MS2 gives Sr2OTe in P4/nmm, No. 129 (pressure: 2 GPa) a median energy of the optical transitions of 5.950 eV.

SevenNet-l3i5 (machine-learned potential) predicts that V2TiTa2C5 in R3m, No. 160 has a volume of 10 Å³ per atom.

WC gives B3 magnesium telluride (pressure: 3 GPa) (remark: doubtful) a mean electron mass of 0.17 electron masses.

HSEsol predicts that SrCaMgH6 in P3m1, No. 156 (remark: doubtful) has a mean electron mass of 0.42 electron masses.

r2SCAN+D3(BJ)-ATM gives C4H9NO2S in P-1 an energy of formation of -0.4 eV per atom.

PET-MAD-S 1.6 (machine-learned potential) gives TaW7 in Immm, No. 71 an energy of formation of 0.0 eV per atom.

TM gives Pb3In2O6 in I4/mmm a calculated band gap of 1.3 eV.

SOGGA11 gives Ta3PdPt2 in P4/mmm, No. 123 a volume of 16 Å³ per atom.

PET-OMat-S (machine-learned potential) gives D019 Co3Mo in P6_3/mmc, No. 194 an energy of formation of -0.1 eV per atom. Experiment gives it a formation enthalpy of -21.2 kJ/mol (298 K, solid-electrolyte emf data).

PET-OMat-S (machine-learned potential) predicts that Pd2CuSn in P4/mmm, No. 123 has a volume of 16 Å³ per atom.

PBEsol+SOC predicts that LaNiO2 in P4/mmm, No. 123 (uniaxial strain ∥ [001]: +2.4%, transverse dimensions constant) has a density of states within about 0.2 eV of the Fermi level of 0.323 states/eV per atom, a largest spin moment on one atom of 0.110 μB and a largest orbital moment on one atom, in size of 0.021 μB.

PET-OMat-S (machine-learned potential) gives AuNiS2 in P2/c, No. 13 a shear modulus (Hill average) of 29.01 GPa, a Young's modulus (Hill average) of 78.64 GPa, a Poisson's ratio (Hill average) of 0.355, a longitudinal speed of sound in a polycrystal of 4.111 km/s, a transverse speed of sound in a polycrystal of 1.948 km/s and an elastic Debye temperature of 252.0 K.

PET-OMat-S (machine-learned potential) gives Mn2Fe3Ni3 in R-3m, No. 166 an energy of formation of 0.0 eV per atom.

HSE06 gives NiCu3Al in I4mm, No. 107 (pressure: 5 GPa) a density of states within about 0.2 eV of the Fermi level of 0.304 states/eV per atom.

SCC-DFTB (tight binding) predicts that body-centered cubic metallic silver (pressure: 2.5 GPa) has a density of states within about 0.2 eV of the Fermi level of 0.345 states/eV per atom and a mean Fermi velocity of 11.58 10⁵ m/s.

LAK predicts that YScCu2O2Se2 in P4mm, No. 99 has a mean electron mass of 2.07 electron masses.

r2SCAN+D3(BJ) predicts that C20H14N2S6 in P2_1/c, No. 14 (pressure: 4.5 GPa) has a lattice constant a of 11.72 Å, a lattice constant b of 4.239 Å, a lattice constant c of 17.18 Å, a density of 1.928 g/cm³, a mean distance to the nearest neighbour of 1.233 Å and a shortest distance from H to its first shell of neighbours of 1.078 Å. In the lab, C20H14N2S6 (P21/c) shows a = 11.984, b = 4.793, c = 18.29 Å (single crystal, 271 K, single-crystal X-ray diffraction, on the paper's own axes).

PBEsol predicts that hcp Al in P63/mmc (-0.8% uniaxial strain along [0001]) (remark: doubtful: the k-mesh, or the interpolation on it, may be too coarse) has an energy relative to the unstrained cell of 0.702 meV/atom and a uniaxial stress, positive in tension of -1.494 GPa.

HSE12s gives Sr2BiAsO2Te3 in Cm, No. 8 a calculated band gap of 1.1 eV.

HSE06 predicts that La4CoBiSb in Amm2 (-1.5% uniaxial strain along [100]) has a volume of 30 Å³ per atom.

rVV10 gives Ni2PtAl3 in P3m1 (-0.5% biaxial strain in the (10-10) plane) a volume of 14 Å³ per atom.

PBEsol gives Bi2InS4I in C2/m, No. 12 a lattice constant a of 12.51 Å, a lattice constant b of 3.924 Å, a lattice constant c of 9.637 Å, a density of 6.175 g/cm³, a mean distance to the nearest neighbour of 2.718 Å and a β of the conventional cell of 116.4 °.

Stillinger-Weber (force field) gives Cd3Zn4SSe6 in Cm, No. 8 (remark: without LO-TO splitting) a top optical phonon of 426 cm⁻¹.

SevenNet-0 (machine-learned potential) predicts that Sc2InN in R-3m has an energy of formation of -1.3 eV per atom.